DFT results

In the lab, unstrained YRbS2 (R-3m) shows a volume of 26.95 Å³/atom (302 K, diffraction).
Q: What does WC give for hexagonal YRbS₂ (space group No. 194) (+2.25% biaxial strain in the (10-10) plane)?
A: The volume is 27.4 Å³ per atom.

Task: estimate the DFT (PBEsol) result for tetragonal OsNaKO₄ (space group No. 82) (remark: without LO-TO splitting).
Answer: highest zone-center phonon frequency 888 cm⁻¹

Q: What does DFT (LDA) give for tetragonal ZrS (space group No. 129) (+1% biaxial strain in the (001) plane) (remark: doubtful)?
A: The mean Fermi velocity is 5.474 10⁵ m/s.

Q: What does SevenNet-l3i5 (machine-learned potential) give for RuTaO4 (space group I41md)?
A: The shear modulus (Hill average) is 72.10 GPa, the Young's modulus (Hill average) is 196.5 GPa, the elastic constant C11 is 459.2 GPa, the elastic constant C12 is 86.06 GPa, the elastic constant C13 is 188.4 GPa and the elastic constant C33 is 312.9 GPa.

Task: estimate the DFT (PBEsol) result for tetragonal Al₂ZnSe₄ (space group No. 121) (+1% biaxial strain in the (110) plane).
Answer: energy relative to the unstrained cell 1.477 meV/atom and mean in-plane stress, positive in tension 0.995 GPa

Task: estimate the WC result for monoclinic BaC₂N₂S₂ (space group No. 15) (remark: doubtful: it includes the strain energy of another functional's geometry).
Answer: formation energy -0.46 eV per atom

Q: What does DFT (PBEsol) give for rhombohedral LuLi₃Br₆ (space group No. 146)?
A: The static dielectric constant is 10.3.

Q: What does SevenNet-0 (machine-learned potential) give for tetragonal Al₂AuBaGe (space group No. 107)?
A: The bulk modulus is 54 GPa.

Q: What does DFT (r2SCAN) give for rhombohedral TaLaCa₂Se₆ (space group No. 148) (remark: doubtful)?
A: The mean electron effective mass is 0.50 electron masses.

Q: What does DFT (LDA) give for LiIrS2 (space group P-3m1)?
A: The formation energy is -0.91 eV per atom.

Task: estimate the DFT (PBEsol) result for orthorhombic Ga₅AlP₄Bi₂ (space group No. 25) (on the lattice of Ga5AlP4Sb2).
Answer: density of states within about 0.4 eV of the Fermi level 0.066 states/eV per atom

Q: What does PBEsol+SOC give for Mg6In2C (space group P4/mmm) (remark: doubtful: the average over energy may be far from the value at the Fermi level itself, and can even change the other way)?
A: The density of states within about 0.2 eV of the Fermi level is 0.366 states/eV per atom.

Q: What does DFT (PBEsol) give for InAl3PAs3 (space group Pmm2) (remark: doubtful)?
A: The mean electronic relative permittivity is 10.14 and the long-wavelength refractive index (mean over directions) is 3.184.

Q: What does hybrid DFT (HSE06) give for tetragonal SnTa₃ (space group No. 123)?
A: The formation energy is -0.08 eV per atom.

Task: estimate the PET-MAD-S 1.6 (machine-learned potential) result for Ti6MoSn (space group Pm-3).
Answer: lowest optical phonon at the zone centre (negative if imaginary) 109.7 cm⁻¹

Task: estimate the DFT (r2SCAN) result for cubic Ca₃PBr₃ (space group No. 221) (remark: without LO-TO splitting).
Answer: highest zone-center phonon frequency 227 cm⁻¹

Task: estimate the SevenNet-l3i5 (machine-learned potential) result for trigonal Ga₃PSb₂ (space group No. 156) (at 2 GPa).
Answer: volume 25.1 Å³ per atom

Task: estimate the DFT (PBEsol) result for tetragonal Al₅AgNi₄ (space group No. 123).
Answer: elastic constant C33 180.1 GPa, elastic constant C44 95.73 GPa, Poisson's ratio (Hill average) 0.312, longitudinal speed of sound in a polycrystal 6.187 km/s, transverse speed of sound in a polycrystal 3.236 km/s and elastic Debye temperature 463.7 K

Q: What does DFT (PBEsol) give for CaZn2SeO6 (space group R3) (remark: without LO-TO splitting)?
A: The highest zone-center phonon frequency is 698 cm⁻¹.

Task: estimate the PET-MAD-S 1.6 (machine-learned potential) result for Ba2CaSr3F6 (space group C2/m).
Answer: shear modulus (Hill average) 19.89 GPa, Young's modulus (Hill average) 51.10 GPa, highest zone-centre vibration of the computed cell 328.2 cm⁻¹, energy of mixing from BaSrF2 and CaSrF2 in the R-3m structure 2.821 meV/atom, Poisson's ratio (Hill average) 0.284 and longitudinal speed of sound in a polycrystal 4.229 km/s

Task: estimate the WC result for triclinic SbAs₃O₄F₄ (space group No. 1) (remark: doubtful: it includes the strain energy of another functional's geometry).
Answer: energy of mixing from AsOF and SbOF in the P21 structure 13.05 meV/atom

Task: estimate the hybrid DFT (HSE06) result for tetragonal Ni₂NbMg (space group No. 123).
Answer: lowest optical phonon at the zone centre (negative if imaginary) 146.9 cm⁻¹

Task: estimate the DFT (PBEsol) result for trigonal Ga₂Hf₄CN (space group No. 164).
Answer: elastic constant C44 118.2 GPa, Poisson's ratio (Hill average) 0.227, longitudinal speed of sound in a polycrystal 5.041 km/s, transverse speed of sound in a polycrystal 2.995 km/s and elastic Debye temperature 395.8 K

Q: What does hybrid DFT (HSE06) give for AgAl4 (space group R-3m)?
A: The density of states within about 0.2 eV of the Fermi level is 0.258 states/eV per atom.